DFT results

ordered PbSe0.5Te0.5 (space group R-3m, no. 166), at 2 GPa / GFN1-xTB (tight binding) / V/N: 27.4 A^3/atom
HfZr2SiO8 (space group Pmm2, no. 25) / DFT-PBE / lowest q = 0 optical phonon frequency ν_opt (minus sign if imaginary): -235.3 cm⁻¹
4H-SiC, started as P63mc (form 2) / GFN1-xTB (tight binding) / V/N: 11.3 A^3/atom; vs experiment: SiC (R3m): volume 10.35 Å³/atom (diffraction)
Sn2CdZnO4 (space group P4/mmm, no. 123) / DFT-PBEsol / formation energy from the elements: -0.91 eV per atom
Pt3PdGe2Si2 (space group Pm, no. 6) / DFT-PBEsol / electronic density of states near the Fermi level (within about 0.2 eV): 0.246 states/eV per atom
BaCaTi2O6 (space group P4/mmm, no. 123), +4.5% shear strain between [110] and [001] / DFT (r2SCAN) / theoretical lowest direct band-gap energy E_dir: 2.435 eV
TaMoGeSi3 (space group Amm2, no. 38), +0.75% biaxial strain in the (001) plane / DFT-PBE / electronic density of states near the Fermi level (within about 0.2 eV): 0.264 states/eV per atom
RbSO2F (space group P21/m, no. 11), +2% biaxial strain in the (001) plane / DFT-PBEsol (remark: doubtful) / average electron effective mass: 1.92 m0
ScB3N4 (space group C2/m) / r2SCAN+D3(BJ) / ⟨d⟩ from the Sc site to its 3 NNs: 2.132 Å
Hg2BiBr (space group R-3m, no. 166) / DFT-PBE / electronic density of states near the Fermi level (within about 0.2 eV): 0.472 states/eV per atom / mean carrier speed at the Fermi energy: 5.714 10⁵ m/s
Pb2ScNbO6 (space group P4/mmm, no. 123), on the lattice of Ca2ScNbO6 / DFT-PBEsol / mean nearest-neighbour distance: 2.112 Å / ⟨d⟩ from the Pb site to its 4 NNs: 2.673 Å
Ba2TiTaO6 (space group P4/mmm) / DFT-PBE / formation energy from the elements: -2.99 eV per atom
PbHgSeTe (space group R3m, no. 160) / DFT (r2SCAN) (remark: doubtful: this method may have relaxed the cell to another structure than the given one; without LO-TO splitting) / ω_max(Γ): 131 cm⁻¹
GaTe, freestanding sheet, +6% biaxial strain in its plane / DFT (r2SCAN) / elastic strain energy: 55.80 meV per atom / mean normal membrane stress (tension positive): 3.720 N/m
ordered Zr0.5Ti0.5Si (space group P21/m, no. 11), +0.8% biaxial strain in the (001) plane / vdW-DF-C09 / electronic density of states near the Fermi level (within about 0.2 eV): 0.300 states/eV per atom
ordered Sn0.25Ge0.75O (space group Pm, no. 6) / DFT (LDA) (remark: doubtful: it includes the strain energy of another functional's geometry) / formation energy from the elements: -1.36 eV per atom